With PBE+U, we obtain for AgFeInF6 (P321) an E<sub>form</sub> of -2.37 eV per atom.
With GGA-PBE, we obtain for SrMgFeH<sub>6</sub> (F-43m, no. 216) a computed direct gap E<sub>g</sub>,dir of 1.535 eV.
With r²SCAN, we obtain for Sr₂HfRuO₆ (C2/m, no. 12) (remark: doubtful: it includes the strain energy of another functional's geometry) an E<sub>form</sub> of -2.91 eV per atom.
Experimentally, unstrained CdSe (sphalerite, F-43m) has a band gap of 1.7 eV (300 K, direct). With GW (G0W0@PBE), we obtain for cubic CdSe (F-43m, no. 216) (cell parameters taken from CdS) a computed E<sub>gap</sub> of 1.48 eV.
With GGA-PBEsol, we obtain for In<sub>2</sub>AlSb<sub>3</sub> (I-4m2, no. 119) (+1% biaxial strain in (001), no Poisson relaxation) a strain energy per atom of 2.047 meV atom⁻¹ and a mean in-plane normal stress in the tension-positive convention of 0.987 GPa.
With GGA-PBE, we obtain for Ba<sub>3</sub>ZrTiSnO<sub>9</sub> (Amm2, no. 38) an E<sub>form</sub> of -2.85 eV per atom.
Measurements on PdSi (Pnma) find a volume of 14.65 Å³/atom (diffraction). Calculations on PdSi (Pmmn) with PET-OMAD-S (machine-learned potential) yield a volume of 13.9 Å3/atom.
Calculations on HgZrNSb (P3m1, no. 156) with PET-MAD-S 1.6 (machine-learned potential) (remark: doubtful: it relaxed to a cell whose proportions differ from the given one's by over 8%) yield an E<sub>form</sub> of 0.10 eV per atom.
Calculations on L12 Pd<sub>3</sub>Au (Pm-3m, no. 221) (-1% isotropic strain within the (110) plane) with GGA-PBE yield a volume of 15.8 Å3/atom.
Calculations on Ti<sub>3</sub>Mo<sub>3</sub>C<sub>2</sub>N<sub>4</sub> (P-3m1, no. 164) with GGA-PBEsol yield a density of states within about 0.4 eV of the Fermi energy of 0.459 states/eV per atom, a polycrystalline shear modulus in the Voigt-Reuss-Hill approximation of 160.5 GPa, an isotropic Young's modulus in the Voigt–Reuss–Hill (VRH) scheme of 410.8 GPa, a second-order elastic constant C<sub>11</sub> of 496.5 GPa, a second-order elastic constant C<sub>12</sub> of 175.0 GPa and a second-order elastic constant C<sub>13</sub> of 203.2 GPa.
With GGA-PBEsol, we obtain for HfTiNiSi<sub>2</sub> (I-4m2, no. 119) a cell parameter a of 3.775 angstrom, a lattice constant c of 10.52 angstrom, a theoretical density of 7.560 g cm⁻³ and an average nearest-neighbor distance ⟨d<sub>NN</sub>⟩ of 2.455 angstrom.
Calculations on SbBP<sub>2</sub> (P3m1, no. 156) with rSCAN yield a density of states within about 0.4 eV of the Fermi energy of 0.249 states/eV per atom.
With GLLB-SC, we obtain for an ultrathin sheet of CdZnF<sub>4</sub> a computed direct gap E<sub>g</sub>,dir of 7.553 eV.
Calculations on TiSi<sub>5</sub>N<sub>8</sub> (I-4, no. 82) with GFN1-xTB (tight binding) yield a lowest zone-centre optic mode frequency (negative when imaginary) of 181.3 cm-1.
Calculations on Mn<sub>2</sub>STe (R-3m, no. 166) (-2.4% [0001] uniaxial strain) with PET-OMat-S (machine-learned potential) yield a strain energy per atom of 3.500 meV atom⁻¹ and a uniaxial stress (+ tensile, − compressive) of -2.224 GPa.
Experimentally, IrSn2 (Fm-3m) has a = 6.338 Å (fluorite type). Calculations on IrSn<sub>2</sub> (Fm-3m, no. 225) with GGA-PBE yield a cell parameter a of 6.433 angstrom, a theoretical density of 10.72 g cm⁻³ and an average nearest-neighbor distance ⟨d<sub>NN</sub>⟩ of 2.786 angstrom.
Calculations on Pb2ZrHfO6 (Pmm2) with r²SCAN yield an E<sub>form</sub> of -2.80 eV per atom.
Calculations on layered perovskite Sr<sub>2</sub>MoO<sub>4</sub> (I4/mmm, no. 139) (-1.5% isotropic strain within the (001) plane) with PET-OMAD-S (machine-learned potential) yield a strain energy per atom of 6.318 meV atom⁻¹ and a mean in-plane normal stress in the tension-positive convention of -5.112 GPa.
With r²SCAN, we obtain for ScH<sub>2</sub>Cl (P6/mmm, no. 191) a computed E<sub>gap</sub> of 0.00 eV.
Calculations on CdGe<sub>2</sub>I<sub>6</sub> (P-3m1, no. 164) (strained +1.5% in shear between [11-20] and [1-100]) with rev-vdW-DF2 yield a reciprocal of the direction-averaged inverse hole effective mass of 1.068 mₑ, a strain energy per atom of 0.358 meV atom⁻¹ and a shearing stress (τ) of 0.203 GPa.
As measured, Si0.5Ge0.5 (alloy, amorphous) has an optical gap of 1.43 eV (film, hydrogenated a-Si,Ge:H, about 50 at.% Ge, magnetron sputtered, Tauc plot). Calculations on SiGe (P63/mmc) (+1.2% uniaxial strain along [11-20]) with PBE0@PBE yield a computed E<sub>gap</sub> of 1.52 eV.
When CoH (Fm-3m) is measured, a = 3.712 Å (powder, 95 K, neutron diffraction). Calculations on CoH (Fm-3m) with GGA-PBEsol yield a theoretical density of 8.197 g cm⁻³, an average nearest-neighbor distance ⟨d<sub>NN</sub>⟩ of 1.824 angstrom, a cell parameter a of 3.649 angstrom and an average distance from the Co site to its 6 nearest neighbors of 1.824 angstrom.
With GGA-PBEsol, we obtain for RbBiF<sub>6</sub> (R-3, no. 148) a computed direct gap E<sub>g</sub>,dir of 3.136 eV.
Measurements on GaN (P63mc) find a band gap of 3.4 eV (wurtzite, optical). With GW (G0W0@PBE), we obtain for wurtzite GaN (P63mc) a computed E<sub>gap</sub> of 2.93 eV.
With GGA-PBEsol, we obtain for Ga<sub>4</sub>Sb<sub>3</sub>P (P-43m, no. 215) (cell parameters taken from Ga<sub>4</sub>As<sub>3</sub>P) an average nearest-neighbor distance ⟨d<sub>NN</sub>⟩ of 2.353 angstrom and an average distance from the Sb site to its 4 nearest neighbors of 2.482 angstrom.
With GGA-PBEsol, we obtain for MgGeZnO<sub>3</sub> (P3m1, no. 156) (cell parameters taken from MgCdZnO<sub>3</sub>) (remark: doubtful) a reciprocal of the direction-averaged inverse hole effective mass of 6.783 mₑ.
Calculations on ScBa2NbO6 (P4/mmm) with GGA-PBE yield a volume of 14.3 Å3/atom.
Calculations on TaW3O8 (Pmmm) with GGA-PBE yield a theoretical density of 10.36 g cm⁻³, an average nearest-neighbor distance ⟨d<sub>NN</sub>⟩ of 2.000 angstrom, a cell parameter a of 2.751 angstrom, a length of lattice vector b of 7.073 angstrom, a lattice constant c of 7.088 angstrom and an average distance from the W site to its 6 nearest neighbors of 2.040 angstrom.
Calculations on Fe<sub>3</sub>Co<sub>2</sub> (Fmmm, no. 69) (+2.25% isotropic strain within the (001) plane) with GGA-PBEsol yield a longest Co–neighbour distance in the first coordination sphere of 2.469 angstrom and an out-of-plane strain ε<sub>⊥</sub> for the (001) orientation of -1.656 %.
With MS2, we obtain for Ba2VNbO6 (P4/mmm) (+1.5% uniaxial strain along [001]) (remark: doubtful) a highest spin moment of any atom of 1.630 μB.
Calculations on WRe<sub>7</sub> (Pmmm, no. 47) with PW91 yield a density of states within about 0.2 eV of the Fermi energy of 0.838 states/eV per atom.
Calculations on Hf<sub>2</sub>ZrCN<sub>2</sub> (C2, no. 5) (+2.4% isotropic strain within the (001) plane) with GGA-PBE yield a longest Hf–neighbour distance in the first coordination sphere of 2.351 angstrom and an out-of-plane strain ε<sub>⊥</sub> for the (001) orientation of -1.497 %.